Calculated properties

Formula & Space group & Case & Method & Result & experimental value \\
\hline
manganese carbonate & R3 & - & HSE & formation energy -1.73 eV per atom & MnCO3 (R-3c): formation enthalpy -892 kJ/mol (298.15 K, Holland-Powell assessment of calorimetry and phase equilibria) \\
RhH & Fm-3m & - & GGA-PBE & B$_{0}$ 219 GPa & - \\
Ag$_{2}$CdSeI$_{2}$ & Cmc2$_{1}$ & - & HSE06+D3 & calculated energy gap 2.13 eV & - \\
LiOH & Ama2 & - & r2SCAN+D4 & density 1.75 g/cm3; decomposition energy (negative if stable) -74 meV atom⁻¹ & LiOH (P4/nmm): density 1.46 g/cm³ (293 K) \\
TlScSb$_{2}$O$_{8}$ & Imm2 & - & r2SCAN+rVV10 & atomic volume 12.3 Å³ per atom & - \\
Rb$_{4}$CuO$_{2}$Br$_{2}$ & Ibam & - & r2SCAN+rVV10 & density 3.83 g/cm3; decomposition energy (negative if stable) 65 meV atom⁻¹; atomisation energy per atom 3.28 eV per atom & - \\
hexagonal Fe$_{2}$P & - & - & r²SCAN & density 7.21 g/cm3; decomposition energy (negative if stable) 19 meV atom⁻¹; atomisation energy per atom 4.54 eV per atom; N(E$_{F}$) 0.44 per eV per atom & density 6.8 g/cm³ (300 K) \\
YRu$_{2}$ & P6$_{3}$/mmc & without spin polarization & r²SCAN & density 9.14 g/cm3; atomisation energy per atom 5.89 eV per atom; N(E$_{F}$) 1.03 per eV per atom & - \\
AuBF$_{4}$ & Cmcm & - & r²SCAN & formation energy -2.19 eV per atom & - \\
BaPdC$_{2}$ & P4/nmm & - & HSE & calculated minimum vertical gap between the valence and conduction bands 2.03 eV & - \\
ZrTeSe & P3m1 & - & r2SCAN+D4 & formation energy -1.32 eV per atom & - \\
Li2NiMoO4 & P-1 & - & r2SCAN+U & atomic volume 9.4 Å³ per atom & - \\